Relaxed structures from a DFT study of interstitial W in ZnS (F-43m)

They can include metastable forms and reference structures, such as a clean host or a free molecule. Learned potentials proposed many of the starting structures, and made any amorphous part.

A periodic cell (S27WZn27, charge +1, net moment 1 μB), relaxed in DD-RSH-CAM:
55
Lattice="-8.0852 0 8.0852 0 8.0852 8.0852 -8.0852 8.0852 0" pbc="T T T"
Zn -2.68 0.01 2.686
Zn -5.39 2.705 2.697
Zn -2.705 5.401 2.705
S -4.042 4.039 4.045
S -6.723 6.731 4.017
S -9.433 9.438 4.048
Zn -8.102 8.051 5.325
Zn -5.404 0.011 5.406
Zn -2.696 2.705 5.391
Zn -5.381 5.402 5.383
Zn -8.073 13.48 5.423
Zn -10.652 5.528 5.513
Zn -5.607 10.639 5.606
S -6.719 4.031 6.724
S -4.012 6.73 6.726
S -12.127 9.439 6.739
S -9.425 12.112 6.747
S -9.368 6.759 6.807
S -6.825 9.277 6.834
Zn -8.088 0.034 8.085
Zn -8.084 5.303 8.088
Zn -10.852 8.051 8.07
Zn -5.316 8.051 8.107
Zn -13.463 10.79 8.105
Zn -8.085 10.789 8.088
Zn -10.748 13.48 8.101
Zn -5.424 13.483 8.073
S -9.342 9.277 9.346
S -12.158 6.73 9.449
S -6.801 6.761 9.371
S -4.04 9.44 9.438
S -14.826 9.459 9.432
S -6.744 12.115 9.429
S -9.425 14.845 9.427
S -9.449 4.031 9.453
S -12.069 12.097 9.496
Zn -10.564 10.641 10.568
Zn -5.518 5.526 10.661
Zn -13.475 8.149 10.785
Zn -16.154 10.789 10.795
Zn -8.098 13.483 10.75
Zn -8.067 8.052 10.853
S -6.735 9.439 12.13
S -12.129 9.586 12.129
S -9.491 12.1 12.071
W -12.128 12.157 12.129
S -12.127 14.815 12.131
S -9.446 6.73 12.158
S -14.763 12.096 12.189
Zn -10.784 8.149 13.472
Zn -8.102 10.791 13.464
S -9.432 9.461 14.825
S -12.188 12.1 14.762
S -14.833 14.845 14.832
Zn -10.794 10.793 16.154

A periodic cell (S27WZn27), relaxed in DD-RSH-CAM:
55
Lattice="-8.0852 0 8.0852 0 8.0852 8.0852 -8.0852 8.0852 0" pbc="T T T"
Zn -5.394 2.699 2.694
S -4.042 4.039 4.045
S -6.734 6.727 4.027
S -9.436 9.431 4.042
Zn -8.088 8.073 5.341
Zn -5.391 5.396 5.39
Zn -10.778 10.782 5.395
Zn -10.658 5.518 5.515
Zn -5.528 10.647 5.531
S -6.726 4.019 6.729
S -4.023 6.725 6.734
S -12.131 9.431 6.736
S -9.431 12.125 6.741
S -9.365 6.776 6.808
S -6.798 9.341 6.808
Zn -8.091 0.031 8.083
Zn -8.083 5.316 8.089
Zn -10.832 8.073 8.084
Zn -5.331 8.072 8.093
Zn -13.451 10.789 8.117
Zn -8.084 10.814 8.087
Zn -10.768 13.47 8.114
S -9.442 4.02 9.448
S -12.147 6.728 9.44
S -6.799 6.778 9.372
S -9.364 9.341 9.372
S -14.823 9.444 9.435
S -4.035 9.433 9.443
S -6.739 12.129 9.435
S -9.426 14.842 9.425
S -12.097 12.124 9.474
Zn -10.642 10.647 10.641
Zn -5.51 5.517 10.664
Zn -10.782 5.396 10.781
Zn -13.472 8.121 10.787
Zn -8.079 8.072 10.838
Zn -16.138 10.79 10.809
Zn -8.115 13.475 10.769
Zn -10.785 16.148 10.792
S -9.437 6.724 12.148
S -6.731 9.433 12.137
S -12.13 9.481 12.125
W -12.13 12.143 12.128
S -9.476 12.13 12.098
S -12.125 14.792 12.135
S -14.782 12.125 12.161
Zn -10.79 8.12 13.466
Zn -8.118 10.794 13.45
Zn -16.142 13.47 13.49
Zn -13.468 16.148 13.473
S -9.441 9.449 14.818
S -12.16 12.132 14.786
S -14.833 14.843 14.833
Zn -10.807 10.796 16.142
Zn -13.49 13.475 16.145

A periodic cell (S27WZn27, charge -1, net moment 3 μB), relaxed in DD-RSH-CAM:
55
Lattice="-8.0852 0 8.0852 0 8.0852 8.0852 -8.0852 8.0852 0" pbc="T T T"
Zn -0.042 2.691 2.703
Zn -2.755 5.3 2.714
Zn -5.426 8.068 2.725
S -9.474 9.424 4.044
S -4.098 3.979 4.072
S -6.793 6.724 4.098
Zn -5.309 5.413 5.403
Zn -2.717 8.011 5.395
Zn -8.122 8.168 5.427
Zn -10.811 10.752 5.414
Zn -5.4 10.772 5.434
Zn -8.105 13.423 5.412
W -8.253 4.832 5.545
S -4.038 6.747 6.78
S -9.468 6.85 6.781
S -12.173 9.387 6.756
S -6.74 9.421 6.782
S -9.467 12.087 6.774
S -6.475 4.315 7.062
Zn -9.863 3.431 7.167
Zn -13.485 10.698 8.144
Zn -8.111 10.749 8.117
Zn -5.415 13.384 8.145
Zn -10.813 13.457 8.126
Zn -8.093 16.103 8.104
Zn -10.865 8.087 8.166
Zn -5.327 8.146 8.172
Zn -8.167 5.467 8.28
S -3.954 9.531 9.348
S -9.469 14.837 9.434
S -9.489 3.998 9.475
S -12.183 6.689 9.486
S -6.713 6.775 9.485
S -14.864 9.385 9.464
S -9.449 9.38 9.476
S -12.152 12.075 9.459
S -6.767 12.061 9.491
Zn -2.782 8.142 10.722
Zn -5.351 10.662 10.742
Zn -8.098 13.492 10.702
Zn -8.127 7.999 10.813
Zn -10.842 10.686 10.786
Zn -13.482 13.457 10.798
S -9.771 12.4 11.851
S -9.477 6.642 12.134
S -6.679 9.272 12.069
S -14.831 12.09 12.14
S -12.169 14.857 12.121
S -12.164 9.378 12.171
Zn -8.041 10.471 13.416
Zn -13.508 16.087 13.518
Zn -10.973 13.533 13.573
S -9.433 9.232 14.816
S -12.175 12.068 14.895
S -14.828 14.731 14.869

A periodic cell (S27WZn27, charge -2, net moment 2 μB), relaxed in DD-RSH-CAM with forces of up to 0.11 eV/Å left:
55
Lattice="-8.0852 0 8.0852 0 8.0852 8.0852 -8.0852 8.0852 0" pbc="T T T"
Zn -2.734 5.328 2.726
Zn -5.437 8.102 2.735
Zn -8.147 10.747 2.74
S -4.044 3.935 4.03
S -6.752 6.682 4.056
S -9.465 9.354 4.055
Zn -5.232 5.39 5.34
Zn -8.124 8.055 5.429
Zn -2.693 8.068 5.401
Zn -10.798 10.702 5.414
Zn -8.109 13.428 5.416
Zn -5.435 10.742 5.456
W -8.358 4.991 5.656
S -3.999 6.758 6.75
S -12.205 9.418 6.779
S -6.752 9.352 6.774
S -9.462 12.066 6.768
S -6.416 4.353 6.941
S -9.534 6.965 6.854
Zn -9.866 3.49 7.174
Zn -5.443 2.695 8.117
Zn -0.013 8.075 8.078
Zn -8.11 10.702 8.104
Zn -5.423 13.41 8.123
Zn -10.806 13.458 8.116
Zn -8.255 5.369 8.245
Zn -10.918 8.134 8.222
Zn -5.363 8.057 8.171
S -3.967 9.416 9.357
S -6.726 12.02 9.437
S -9.441 14.849 9.393
S -12.209 6.692 9.512
S -6.774 6.698 9.473
S -14.859 9.418 9.457
S -9.47 9.412 9.51
S -12.148 12.089 9.458
S -9.543 3.935 9.552
Zn -8.039 13.472 10.625
Zn -5.324 10.63 10.712
Zn -8.109 8.018 10.799
Zn -2.783 8.058 10.755
Zn -10.813 10.768 10.833
Zn -13.491 13.451 10.805
S -9.648 12.436 11.799
S -9.464 6.675 12.145
S -6.697 9.318 12.086
S -12.158 9.411 12.165
S -14.844 12.075 12.154
S -12.161 14.785 12.178
Zn -8.017 10.649 13.394
Zn -13.495 16.109 13.501
Zn -10.941 13.446 13.655
S -9.389 9.303 14.77
S -12.246 12.006 14.945
S -14.838 14.763 14.856

A periodic cell (S27WZn27, charge +6), relaxed in DD-RSH-CAM with forces of up to 0.17 eV/Å left:
55
Lattice="-8.0852 0 8.0852 0 8.0852 8.0852 -8.0852 8.0852 0" pbc="T T T"
Zn -0.22 0.19 0.191
Zn -2.509 2.475 0.194
Zn -5.418 5.416 0.439
Zn -2.51 0.19 2.488
Zn -0.219 2.476 2.487
Zn -5.387 2.733 2.722
Zn -8.058 5.397 2.729
Zn -2.75 5.359 2.721
Zn -5.418 8.04 2.729
S -4.064 4.039 4.047
S -6.742 6.719 4.048
S -9.444 9.415 4.095
Zn -5.406 0.47 5.378
Zn -8.067 2.732 5.399
Zn -2.744 2.729 5.371
Zn -10.345 5.417 5.37
Zn -5.405 5.383 5.384
Zn -0.474 5.408 5.383
Zn -8.057 8.04 5.376
Zn -2.754 8.039 5.389
Zn -5.401 10.325 5.386
S -6.743 4.039 6.722
S -4.065 6.718 6.72
S -9.407 6.791 6.802
S -6.806 9.393 6.79
S -12.08 9.463 6.796
S -9.476 12.066 6.783
Zn -5.423 2.727 8.044
Zn -8.067 5.357 8.039
Zn -2.751 5.393 8.038
Zn -5.392 8.038 8.036
Zn -10.764 8.115 8.112
Zn -8.12 10.759 8.104
S -9.449 4.076 9.424
S -6.826 6.792 9.38
S -14.784 9.415 9.428
S -9.45 9.445 9.425
S -4.114 9.417 9.424
S -12.094 12.065 9.395
S -9.448 14.753 9.427
S -12.075 6.79 9.466
S -6.801 12.069 9.458
Zn -5.406 5.407 10.316
Zn -8.134 8.119 10.737
Zn -10.773 10.761 10.751
S -9.492 6.793 12.045
S -12.087 9.392 12.062
S -6.819 9.47 12.053
S -9.417 12.069 12.07
S -14.753 12.195 12.206
S -12.217 14.738 12.191
W -13.492 13.47 13.466
S -12.23 12.203 14.727
S -14.768 14.738 14.739
S -9.453 9.418 14.756
